{"formula": "HgMoF3", "sg": "Pm-3m", "xc": "DFT-PBE", "formation energy from the elements [eV per atom]": -1.50}
{"formula": "Cu₄LaF₁₂", "sg": "Immm", "xc": "DFT (r2SCAN)", "mass per unit volume [g/cc]": 4.47, "signed distance to the hull of all other phases (positive above) [meV per atom]": 48, "crystal binding energy relative to isolated atoms [eV per atom]": 4.14, "DOS at EF [per eV per atom]": 0.20}
{"formula": "CrScLiF₆", "sg": "P2/c", "xc": "r²SCAN+rVV10", "mass per unit volume [g/cc]": 3.55, "crystal binding energy relative to isolated atoms [eV per atom]": 5.16}
{"formula": "Mo₂CsF₇", "sg": "P4/mmm", "xc": "r²SCAN+U", "site magnetic moment (max.) [μ_B]": 1.68, "magnetic polarization J [T]": 0.00, "magnetic energy difference ΔE = E_other − EFM (lowest-energy other order) [meV per magnetic atom]": -68}
{"formula": "CdKP", "sg": "P4/nmm", "xc": "DFT (r2SCAN)", "atomic volume [Å3/atom]": 25.8}
{"formula": "PdCl2", "sg": "R-3", "xc": "DFT-PBE", "mass per unit volume [g/cc]": 3.26, "signed distance to the hull of all other phases (positive above) [meV per atom]": -541, "crystal binding energy relative to isolated atoms [eV per atom]": 2.73, "experiment": "PdCl2 (orthorhombic, Pnnm): density = 4 g/cm³ (291 K); PdCl2 (phase not stated): cohesive energy = 2.83 eV per atom (heats of formation)"}
{"formula": "Ni₂La₂LiN₃", "sg": "Immm", "xc": "DFT (r2SCAN)", "site magnetic moment (max.) [μ_B]": 0.45, "magnetic polarization J [T]": 0.00, "unsigned degree of spin polarisation at EF [%]": 0.0, "magnetic energy difference ΔE = E_other − EFM (lowest-energy other order) [meV per magnetic atom]": -18.9}
{"formula": "CuAlP2Se6", "sg": "P-31c", "case": "start: r²SCAN", "xc": "GW (G₀W₀@r²SCAN)", "computed band gap Eg [eV]": 1.39}
{"formula": "AlGaPt", "sg": "Cmce", "xc": "DFT (r2SCAN)", "mass per unit volume [g/cc]": 9.63, "signed distance to the hull of all other phases (positive above) [meV per atom]": 41, "crystal binding energy relative to isolated atoms [eV per atom]": 4.81, "DOS at EF [per eV per atom]": 0.33}
{"formula": "CuNi₄La", "sg": "P6/mmm", "xc": "DFT (r2SCAN)", "remark": "the magnetic order is undecided", "site magnetic moment (max.) [μ_B]": 0.39, "magnetic polarization J [T]": 0.14, "unsigned degree of spin polarisation at EF [%]": 43, "magnetic energy difference ΔE = E_other − EFM (lowest-energy other order) [meV per magnetic atom]": 2}
{"formula": "PbO", "sg": "P4/nmm", "xc": "DFT (r2SCAN)", "computed band gap Eg [eV]": 1.84, "experiment": "band gap = 1.94 eV (an indirect gap, at 300 K, by optical absorption, on a single crystal)"}
{"formula": "P₂O₂F₄", "sg": "Cm", "xc": "r²SCAN+D4", "magnetic moment per atom [Bohr magnetons per atom]": 0.00}
{"formula": "BiPt₅La", "sg": "R3̄m", "case": "no spin", "xc": "DFT (r2SCAN)", "mass per unit volume [g/cc]": 16.22, "crystal binding energy relative to isolated atoms [eV per atom]": 5.62, "DOS at EF [per eV per atom]": 0.492}
{"formula": "AlInLi₂S₄", "sg": "I4̄", "xc": "r²SCAN+rVV10", "magnetic moment per atom [Bohr magnetons per atom]": 0.00}
{"formula": "RuOF₃", "sg": "I4/m", "xc": "r²SCAN+rVV10", "magnetic moment per atom [Bohr magnetons per atom]": 0.00}
{"formula": "MoWO₃", "sg": "R3c", "xc": "r²SCAN+U", "formation energy from the elements [eV per atom]": -1.74}
{"formula": "Ni₃Se₂S", "sg": "P6₃/mmc", "xc": "r²SCAN linear response, Monte Carlo", "linear-response Néel temperature TN [K]": 626}
{"formula": "Ca2CoFeO6", "sg": "P21/c", "xc": "hybrid DFT (HSE06)", "Heyd–Scuseria–Ernzerhof (HSE06) energy gap Eg [eV]": 0.55}
{"formula": "FeMn₂O₃F", "sg": "R3̄m", "xc": "r²SCAN+U", "computed Eg^dir [eV]": 1.03}
{"formula": "InSBr", "sg": "Pmmn", "xc": "hybrid DFT (HSE06)", "computed band gap Eg [eV]": 2.72}
{"formula": "EuCN₂", "sg": "R3̄m", "xc": "hybrid DFT (HSE06)", "Heyd–Scuseria–Ernzerhof (HSE06) energy gap Eg [eV]": 1.81}
{"formula": "Ba2ScPaO6", "sg": "Fm-3m", "xc": "DFT (r2SCAN)", "mass per unit volume [g/cc]": 6.85, "signed distance to the hull of all other phases (positive above) [meV per atom]": -64, "crystal binding energy relative to isolated atoms [eV per atom]": 6.80}
{"formula": "Eu₂IF₃", "sg": "P3̄m1", "xc": "DFT (r2SCAN)", "atomic volume [Å3/atom]": 19.8}
{"formula": "UScO₃", "sg": "Imma", "xc": "DFT (r2SCAN)", "formation energy from the elements [eV per atom]": -3.47}